With DFT-r2SCAN, we obtain for Ba4Ag2Ga (R-3m) a volume of 39 Å³ per atom.

Calculations on V3GeC2 (P63/mmc) with DFT-r2SCAN yield a volume of 11 Å³ per atom.

With DFT-r2SCAN, we obtain for La4NiIr2 (C2/m) a volume of 28 Å³ per atom.

With DFT-r2SCAN, we obtain for LaTcNiSi2 (I-4m2) a volume of 17 Å³ per atom.

With DFT-r2SCAN, we obtain for LiRhH3 (Pm-3m) a volume of 8 Å³ per atom.

Calculations on MoCrRh4 (Amm2) with DFT-r2SCAN yield a volume of 14 Å³ per atom.

With DFT-r2SCAN, we obtain for HfPd2 (Cmcm) a volume of 17 Å³ per atom.

Calculations on TiW4Si10 (I4/mmm) with DFT-r2SCAN yield a volume of 14 Å³ per atom.

Calculations on RaAg2SnSe4 (I222) with r2SCAN+rVV10 yield a volume of 29 Å³ per atom.

Calculations on Ta4MoIr5 (P4/mmm) with DFT-r2SCAN yield a volume of 16 Å³ per atom.

With DFT-r2SCAN, we obtain for Pt4AlSi3 (Pm) a volume of 15 Å³ per atom.

With r2SCAN+rVV10, we obtain for UNI (P4/nmm) a volume of 24 Å³ per atom. In the lab, it shows a volume of 24.43 Å³/atom (diffraction).

With r2SCAN+rVV10, we obtain for Rb2CeS2Cl2 (I4/mmm) a volume of 33 Å³ per atom.

Calculations on Sc3Mg12Ag (P4/mmm) with DFT-r2SCAN yield a volume of 22 Å³ per atom.

Calculations on CoAu5 (P4/mmm) with DFT-r2SCAN yield a volume of 17 Å³ per atom.

With DFT-r2SCAN, we obtain for MgGa6 (P4/nbm) a volume of 19 Å³ per atom.

With r2SCAN+rVV10, we obtain for Mn2PtS6 (C2/m) a volume of 19 Å³ per atom.

Calculations on C11H4O3S2 (P21) with r2SCAN+rVV10 yield a volume of 12 Å³ per atom. In experiments on it, the volume is 12.20 Å³/atom (173 K, diffraction).

With r2SCAN+rVV10, we obtain for C12H11IN2S (Cc) a volume of 11 Å³ per atom.

Calculations on Y4NiB14 (P4/mnc) with DFT-r2SCAN yield a volume of 10 Å³ per atom.

Calculations on La4Sb2PSe (P2/m) with r2SCAN+rVV10 yield a volume of 31 Å³ per atom.

Calculations on Ti2IrZn5 (Pbam) with DFT-r2SCAN yield a volume of 14 Å³ per atom.

Calculations on KNaCeBr6 (P42nm) with r2SCAN+rVV10 yield a volume of 36 Å³ per atom.

Calculations on BaY2Mg3 (P4/mmm) with DFT-r2SCAN yield a volume of 32 Å³ per atom.